Simulation summary

Within OFR2, B19 IrW is found to have a theoretical bandgap of 0.00 eV.
Within r2SCAN, InScN₂ (Pmm2) ((3,3) superlattice) is found to have a theoretical bandgap of 1.41 eV.
Within MGGAC, Ni₃Co₃Ir₄ (Pmmn) ((2,2) superlattice) is found to have a theoretical bandgap of 0.00 eV.
Within rVV10, 3R-NbS2 (R3m) is found to have a theoretical bandgap of 0.00 eV. In experiments on NbS2 (P63/mmc), the band gap is 0 eV (a metal, no gap).
Within evGW0@r2SCAN, SnSe (stannous selenide) (P2₁/m) is found to have a theoretical bandgap of 0.52 eV. Experimentally, SnSe (Pnma) has a band gap of 0.9 eV (approximate).
Within PBEsol, CoFeMn₁₀ (Cmmm) ((1,1) superlattice) (remark: doubtful) is found to have a theoretical bandgap of 0.00 eV.
Within DD-PBE0, BeAl2Te4 (I-4) is found to have a theoretical bandgap of 2.39 eV.
BiZn₂CdSb (P3m1) ((1,1) superlattice) was studied in WC, where its theoretical bandgap equals 0.00 eV.
Cd₂Pb₄Se₃S₃ (Pmmn) ((2,2) superlattice) was studied in HSE06, where its theoretical bandgap equals 0.96 eV.
Within HSE03, ZnMg₃Se₂S₂ (Pm) ((2,2) superlattice) is found to have a theoretical bandgap of 3.14 eV.
Within HSE06, MgSe (P42/mnm) is found to have a theoretical bandgap of 3.62 eV. Experimentally, MgSe (zinc blende, F-43m) has a band gap of 4.05 eV (300 K).
Nb5Pd (P4/mmm) was studied in SCAN, where its theoretical bandgap equals 0.00 eV.